{"compound": "ordered Hf0.25Zr0.75", "space_group": "Pmm2, No. 25", "system": "point defect Zr_i^0, 32 atoms/cell", "method": "hybrid DFT (HSE06)", "DOS near EF (about ±0.4 eV) [states/eV per atom]": 0.745}
{"compound": "CaGaNi2(10-10) slab", "space_group": "P63/mmc, No. 194", "system": "10.6 Å thick", "method": "hybrid DFT (HSE06)", "remark": "doubtful: it includes the strain energy of another functional's geometry", "surface energy γ [J/m²]": 1.5}
{"compound": "Co2Sc2Zn", "space_group": "Immm, No. 71", "method": "DFT-PBEsol", "DOS near EF (about ±0.2 eV) [states/eV per atom]": 0.762, "G_VRH [GPa]": 40.85, "E_Hill [GPa]": 110.4, "Poisson's ratio (Hill)": 0.351, "isotropic aggregate VP [km/s]": 5.443, "transverse acoustic velocity vT in polycrystalline form [km/s]": 2.606}
{"compound": "TiNi2Sn", "space_group": "Fm-3m", "system": "(110) surface, 6.4 Å film", "method": "SevenNet-l3i5 (machine-learned potential)", "surface energy γ [J/m²]": 1.2}
{"compound": "AgBi3Br2O4(110) slab", "space_group": "Amm2, No. 38", "system": "5.9 Å thick", "method": "hybrid DFT (HSE06)", "remark": "doubtful: it includes the strain energy of another functional's geometry", "surface energy γ [J/m²]": 0.5}
{"compound": "Al2As3Ga2P", "space_group": "Amm2, No. 38", "method": "DFT (r2SCAN)", "calculated largest eigenvalue gap in the neighborhood of the Fermi level [eV]": 1.572, "calculated electronic gap between occupied and empty levels [eV]": 1.572}
{"compound": "Ga5Ge", "space_group": "Cmmm, No. 65", "method": "DFT-PBEsol", "volume [Å³ per atom]": 18}
{"compound": "RbScTe2(11-20) slab", "space_group": "P63/mmc, No. 194", "system": "10.6 Å thick", "method": "DFT-PBEsol", "surface energy γ [J/m²]": 0.4}
{"compound": "PtZn3", "system": "film, in (100) orientation,, thickness ≈ 8 Å, Ni substituted for the outermost Pt", "method": "DFT-PBEsol", "remark": "doubtful", "WF [eV]": 4.5}
{"compound": "orthorhombic GaLaO3", "system": "point defect Y_La, 1 of 8 replaced", "method": "hybrid DFT (HSE06)", "calculated largest eigenvalue gap in the neighborhood of the Fermi level [eV]": 5.449, "calculated electronic gap between occupied and empty levels [eV]": 5.449, "observed": "undoped GaLaO3 (Pnma): band gap 4.4 eV"}
{"compound": "TiNbSi", "space_group": "P-62m", "method": "DFT-PBEsol", "DOS near EF (about ±0.2 eV) [states/eV per atom]": 0.827, "G_VRH [GPa]": 94.22, "E_Hill [GPa]": 240.8, "elastic constant C11 [GPa]": 303.3, "elastic constant C12 [GPa]": 117.3, "elastic constant C13 [GPa]": 131.5}
{"compound": "rocksalt NY", "space_group": "Fm-3m, No. 225", "system": "point defect Ce_Y, 1 of 16 replaced", "method": "hybrid DFT (HSE06)", "remark": "doubtful: it includes the strain energy of another functional's geometry", "substitution energy E_sub [eV]": 0.2}
{"compound": "Ti2V13W12", "space_group": "Cm, No. 8", "system": "dopants on mutually distant sites", "method": "hybrid DFT (HSE06)", "DOS near EF (about ±0.4 eV) [states/eV per atom]": 0.869}
{"compound": "NY5", "space_group": "R-3m, No. 166", "method": "HSEsol", "calculated bandgap energy [eV]": 0.0}
{"compound": "LuO4Y(010) slab", "space_group": "Cm, No. 8", "system": "9.1 Å thick", "method": "r2SCAN+D3(BJ)-ATM", "surface energy γ [J/m²]": 1.7}
{"compound": "GeMnRhTi", "space_group": "F-43m, No. 216", "method": "DFT (r2SCAN)", "orientationally averaged effective hole mass (harmonic average) [m₀]": 0.322, "G_VRH [GPa]": 116.8, "E_Hill [GPa]": 298.2, "elastic constant C11 [GPa]": 377.3, "elastic constant C12 [GPa]": 145.2}